tetragonal BeZnSi$_2$As$_4$ [I$\bar{4}$2m] by HSE06 => calculated minimum direct energy gap 1.32 eV, calculated E$_g$^SOC 1.05 eV, density 4.44 g/cc, E$_{compound}$ − E$_{competing}$ phases 31 meV per atom
OsSi2 [Cmce] by HSE06 => calculated minimum direct energy gap 1.56 eV, calculated E$_g$^SOC 1.40 eV [lab value: band gap 1.4 eV (thermal activation of high-temperature resistivity)]
rhombohedral ordered In$_{1.5}$Ga$_{0.5}$O$_3$ [R$\bar{3}$] by HSE06 => calculated minimum direct energy gap 3.08 eV
beta-SrCN$_2$ [R$\bar{3}$m] by r2SCAN => calculated minimum direct energy gap 4.50 eV
orthorhombic Mg$_2$HgTe$_3$ [Imm2] by HSE06 => calculated minimum direct energy gap 2.04 eV
chalcopyrite CdGeP2 [I-42d] by HSE06 => calculated minimum direct energy gap 1.68 eV, calculated E$_g$^SOC 1.67 eV, density 4.56 g/cc, E$_{compound}$ − E$_{competing}$ phases -13 meV per atom [lab value: band gap 1.8 eV (chalcopyrite, 298 K), band gap 1.8 eV, density 4.48 g/cm³ (chalcopyrite)]
zinc-blende BePo [F-43m] by HSE06 => calculated minimum direct energy gap 2.53 eV, calculated E$_g$^SOC 1.37 eV
monoclinic Sc$_3$MoN$_4$ [P2/c] by r2SCAN => calculated minimum direct energy gap 0.64 eV
monoclinic KScP$_4$O$_{12}$ [C2/c] by HSE06 => calculated minimum direct energy gap 6.67 eV
orthorhombic La$_3$AlS$_6$ [Cmc2$_1$] by HSE06 => calculated minimum direct energy gap 3.09 eV, density 4.05 g/cc, E$_{compound}$ − E$_{competing}$ phases -3 meV per atom
orthorhombic Sr$_4$(CN$_2$)N$_2$ [Pnma] by HSE06 => calculated minimum direct energy gap 2.31 eV, density 4.08 g/cc, E$_{compound}$ − E$_{competing}$ phases -2 meV per atom
cubic ordered Mg$_{0.25}$Zn$_{0.75}$Se [P$\bar{4}$3m] by r2SCAN+rVV10 => calculated minimum direct energy gap 2.13 eV